HSE03 predicts that Ga$_2$NP in P-6m2 has a calculated band gap of 0.00 eV.
HSE06@PBE predicts that Cs$_2$AgYCl$_6$ in Fm-3m has a calculated band gap of 5.48 eV.
PBE0@PBE predicts that wurtzite SnC in P63mc (-0.75% biaxial strain in the (0001) plane) has a calculated band gap of 2.20 eV.
hybrid DFT (HSE06) predicts that a 2D sheet of Pt$_2$OTe has a calculated band gap of 0.00 eV.
r2SCAN+D3(BJ) predicts that CdCl$_2$ (cadmium chloride) in R-3m (+1.5% biaxial (0001) strain at constant perpendicular cell length) has a calculated band gap of 4.02 eV. Measurements on unstrained CdCl2 (R-3m) find a band gap of 6.4 eV (single crystal, near-normal-incidence reflectance).
rev-vdW-DF2 gives RbLaS2 in R-3m (-1.2% biaxial strain in the (10-10) plane) a calculated band gap of 2.53 eV. As measured, RbLaS2 (R-3m) has a band gap of 3.84 eV (doped, band edge in photoluminescence excitation).
DFT-PBE predicts that ZrTaCSi in R3m (at 4 GPa) has a calculated band gap of 0.00 eV.
HSEsol gives Ge$_2$SnTiO$_6$ in Amm2 a calculated band gap of 2.46 eV.
r2SCAN+D3(BJ) gives Sb2Se2Te in R-3m (-0.5% uniaxial strain along [1-100]) a calculated band gap of 0.31 eV.
hybrid DFT (HSE06) gives InNaO in P-42m (remark: doubtful: the step to a band edge, which was taken from another method's bands, may not hold here) a calculated band gap of 0.00 eV.
DFT (LDA) gives InAlP$_2$ in P-4m2 (+0.5% [110] uniaxial strain) a calculated band gap of 1.37 eV. In experiments on In0.5Al0.5P (zincblende random alloy, F-43m), the smallest direct gap is 2.6 eV (film, low-temperature optical absorption).
hybrid DFT (HSE06) predicts that a 2D sheet of Zr$_2$S$_3$Se has a calculated band gap of 1.81 eV.